Computed values

TaTiSi2 in Pmmm
functional: PBEsol
atomic volume: 14.8 Å3/atom

Ge2Y2Te5 in P-3m1
functional: LDA
remark: doubtful: it includes the strain energy of another functional's geometry
E_f: -0.76 eV per atom

Ge1 In2 Na2 S6 in Cc, +1.6% strain along [001], no Poisson relaxation
functional: HSE06@PBE
computed electronic band gap: 3.37 eV
measured: unstrained Ge1 In2 Na2 S6 (Cc): band gap 3.17 eV (powder, 298 K, UV-vis diffuse reflectance)

Al2 La3 O9 Ti1 in Cmmm, +0.8% isotropic strain within the (001) plane
functional: WC
computed electronic band gap: 0.00 eV

Mo1 Na1 O15 V5 in Cm
functional: PBE+U
atomic volume: 13.2 Å3/atom

ordered Mg₀.₅Zn₀.₅O in Pmn2₁, +1.6% isotropic strain within the (001) plane
functional: AM05
strain energy: 2.875 meV atom⁻¹
average in-plane stress (σ_xx + σ_yy)/2 (tensile > 0): 2.337 GPa

rhombohedral indium sesquioxide, (112̄0) plane strained biaxially by +2%, remaining dimensions unchanged
functional: HSE06@PBE
computed electronic band gap: 2.37 eV
measured: unstrained In2O3 (corundum (α), R-3c): optical gap 3.7 eV

Ag1 As1 Hg1 S3 in Cc
functional: PBE
E_f: -0.12 eV per atom